Within HSE, CrSnInCl6 [No. 143] (applied [1-100]–[11-20] shear of +4.5%) (remark: doubtful) is found to have an electron effective mass of 1.47 m_0.
Ir2RuCr [No. 123] was studied in SCAN (remark: doubtful), where its magnetic moment equals 0.24 μ_B/atom.
GaMnHfC [No. 187] was studied in GGA-PBEsol, where its density of states within about 0.2 eV of the Fermi energy equals 0.589 states/eV per atom, its spin polarization around the Fermi energy equals -22.72 %, its maximum site-projected spin moment equals 1.371 Bohr magnetons, its MCA energy (positive for easy-axis anisotropy) equals -0.128 meV atom⁻¹, its Ku equals -1.554 MJ/m³ and its element-resolved orbital moment for the most magnetic element equals 0.007 Bohr magnetons.
When CaTe2O5 (P21/c) is measured, the volume is 16.87 Å³/atom (293 K, diffraction). CaTe2O5 [No. 15] was studied in GGA-PBEsol, where its volume equals 16.3 Å3/atom.
Within GGA-PBEsol, MoSrSe4 [No. 141] is found to have a heat of formation of -0.73 eV per atom.
Within GGA-PBEsol, InAuS2 [No. 84] (remark: doubtful: it relaxed to a cell whose proportions differ from the given one's by over 8%) is found to have a bulk modulus B0 of 9 GPa.
HgPtF6 [No. 148] was studied in GGA-PBEsol, where its softest optical mode frequency at q = 0 (negative if unstable) equals 99.45 cm-1, its mean electronic dielectric constant ε∞ equals 3.827 and its isotropically averaged refractive index n(λ → ∞) equals 1.956.
Within GGA-PBEsol, FeGaCu2O4 [No. 187] (applied [1-100]–[0001] shear of +0.75%) is found to have a density of states within about 0.4 eV of the Fermi energy of 0.367 states/eV per atom, a spin polarization around the Fermi energy of -91.14 % and a maximum site-projected spin moment of 0.922 Bohr magnetons.
TaSrH7 [No. 11] was studied in HSE, where its heat of formation equals -0.20 eV per atom.
InLi2Gd2 [No. 127] was studied in MACE-MPA-0 (machine-learned potential), where its heat of formation equals -0.15 eV per atom.
Within HSE, delafossite InCuO2 is found to have a calculated smallest direct gap of 2.638 eV.
AlZnMg6 [No. 123] was studied in r²SCAN, where its volume equals 20.1 Å3/atom.